With MACE-MPA-0 (machine-learned potential), we obtain for GaFeRh₂ (P4/mmm, tetragonal) a volume of 13.8 Å³ per atom.
With DFT-PBEsol, we obtain for GaAlCdSe₃Te (P1, triclinic) a computed smallest direct gap of 1.555 eV.
Calculations on bixbyite In2O3 (Ia-3) with PET-OMAD-S+D3(BJ) (machine-learned potential) yield a volume of 12.9 Å³ per atom. Experiment gives it a volume of 12.94 Å³/atom (diffraction).
Calculations on NiPSe3 (C2/m) (+1.2% biaxial strain in the (001) plane) with HSE12s (remark: not the ground state) yield a computed band gap of 2.09 eV. Measurements on unstrained NiPSe3 (C2/m) find an optical gap of 1.2 eV.
Calculations on TaReS2Se2 (P3m1) with optB88-vdW yield an elastic constant C33 of 60.91 GPa, an elastic constant C44 of 10.50 GPa and a Poisson's ratio (Hill average) of 0.312.
With WC, we obtain for ScTe (P4/nmm, tetragonal) (remark: doubtful: it includes the strain energy of another functional's geometry) a formation energy of -1.18 eV per atom.
With rVV10, we obtain for LiH₂I (P2₁/m, monoclinic) a volume of 19.2 Å³ per atom.
Calculations on La₂CaTe₃ (P3̄m1, trigonal) (+3.6% shear strain between [0001] and [1-100]) with HSE03 (remark: without LO-TO splitting) yield a highest zone-center phonon frequency of 187 cm⁻¹.
Calculations on CsRbCaCl4 (I4mm) (-1.2% biaxial strain in the (001) plane) with DFT-PBEsol (remark: without LO-TO splitting) yield a highest zone-center phonon frequency of 313 cm⁻¹.
With DFT (r2SCAN), we obtain for AgYSrSe₃ (C2/m, monoclinic) a formation energy of -1.76 eV per atom.
Calculations on InAg₄La (Cmmm, orthorhombic) with hybrid DFT (HSE06) yield a computed band gap of 0.00 eV.
Calculations on GaNiTi (P6̄2m, hexagonal) with hybrid DFT (HSE06) (remark: doubtful: it includes the strain energy of another functional's geometry) yield a formation energy of -0.58 eV per atom.